DFT results

When Sr2SnGaSi in Pm is calculated with HSE06, the calculated energy gap is 0.0 eV. We ran HSE06 on B2 MnRh (remark: not the ground state) and found that its average volume per atom is 15 A^3/atom. Experiment gives it a volume of 14.20 Å³/atom (diffraction). We ran PBEsol on MgTi2O5 in Cmcm (on the lattice of MgCr2O5) (remark: without LO-TO splitting) and found that its highest-frequency Γ mode without LO–TO splitting is 726 1/cm. When MgTi2O5 (Cmcm) is measured, the highest zone-centre phonon is 784 cm⁻¹ (at room temperature, by Raman spectroscopy, on a powder). When GeMo3C3Sn in Amm2 is calculated with PET-OMat-S (machine-learned potential) (remark: without LO-TO splitting), the highest-frequency Γ mode without LO–TO splitting is 670 1/cm. When Al3PAs2 in P3m1 (+2% uniaxial strain along [1-100]) is calculated with DSH, the calculated smallest valence-to-conduction band gap at the same k-point is 2.920 eV. We ran PET-OMat-S (machine-learned potential) on Y3PdMg2 in P4/mmm and found that its bulk modulus is 50 GPa. When ordered Ta0.75Nb0.25W in Cmmm is calculated with PET-MAD-S 1.6 (machine-learned potential), the average volume per atom is 17 A^3/atom. When MgVO2 in C2/m (+2% uniaxial strain along [100], other dimensions held) is calculated with HSE06, the calculated energy gap is 2.7 eV. We ran HSE06 on Sr3Ga4 in Immm and found that its elastic-constant Debye temperature T_D is 242.2 K. We ran r²SCAN+SOC on Ta2Co in I4/mcm (-3% biaxial strain in the (001) plane) and found that its density of states N(E) averaged over approximately E_F ± 0.2 eV is 0.805 states/eV per atom, its elastic strain energy is 41.91 meV/atom and its average of the two in-plane principal stresses (tension taken as positive) is -15.19 GPa. When SrNiSi in P4/nmm (-0.5% biaxial strain in the (001) plane) is calculated with r2SCAN, the out-of-plane strain normal to (001) is 0.478 %. When Tl2MnCl5Br in I4mm is calculated with r2SCAN, the lowest zone-center optical phonon frequency (negative if imaginary) is 25.08 1/cm. We ran mBJ on BaRhPO6 in P312 and found that its conduction-band effective mass is 2.35 m_e. We ran WC on MgZnGeO4 in Imma and found that its enthalpy of formation is -2.0 eV/atom. When MgCdSSe in P3m1 (at 3 GPa) is calculated with AM05, the reciprocal of the direction-averaged inverse hole effective mass is 0.455 m_e. We ran BLYP on AgSb in P2_1/m and found that its density of states N(E) averaged over approximately E_F ± 0.2 eV is 0.382 states/eV per atom, its average Fermi velocity is 9.707 10⁵ m/s, its Drude plasma energy ħω_p averaged over directions is 7.568 eV and its (ρλ)_avg over directions is 9.611 10⁻¹⁶ Ω m². When AuAs in P-3m1 (on the lattice of PtAs) is calculated with HSE06, the calculated energy gap is 0.0 eV. When TaNbCu3Al3 in P4mm (-1.5% biaxial strain in the (001) plane) is calculated with r²SCAN+D3(BJ)-ATM, the density of states N(E) averaged over approximately E_F ± 0.2 eV is 0.473 states/eV per atom, the elastic strain energy is 4.694 meV/atom and the average of the two in-plane principal stresses (tension taken as positive) is -3.560 GPa. When VPd2Ag in Fmmm is calculated with PBEsol+DMFT, the max. long-lived d moment (PM state) is 1.997 μB, the highest instantaneous on-site magnetic moment of the d electrons is 2.626 μB and the quasiparticle mass enhancement is 3.183. When CsHF in C2/m (at 3 GPa) is calculated with r2SCAN, the ε(0) is 5. We ran PBEsol on RbHgBiBrCl5 in P1 and found that its transverse elastic wave velocity in the polycrystal is 1.000 km/s and its elastic-constant Debye temperature T_D is 103.0 K. When Na2HfTeO6 in R-3 is calculated with CAM-B3LYP+SOC, the calculated smallest valence-to-conduction band gap at the same k-point is 8.394 eV, the G_Hill is 87.78 GPa, the Hill-averaged Young's modulus is 221.2 GPa, the stiffness matrix element C11 is 294.9 GPa, the stiffness matrix element C12 is 77.94 GPa and the stiffness matrix element C13 is 94.66 GPa. When Ruddlesden–Popper Sr3Ti2O7 in I4/mmm is calculated with PBEsol, the lowest zone-center optical phonon frequency (negative if imaginary) is 82.77 1/cm, the average high-frequency dielectric constant is 5.439, the long-wavelength index of refraction (isotropic average) is 2.332 and the refractive index difference n_e − n_o is -0.057. Measurements on Sr3Ti2O7 (I4/mmm) find an electronic permittivity of 4.7 (powder, infrared reflectivity fit). We ran r2SCAN on Cu2SiSe3 in Cc and found that its lowest zone-center optical phonon frequency (negative if imaginary) is 53.27 1/cm.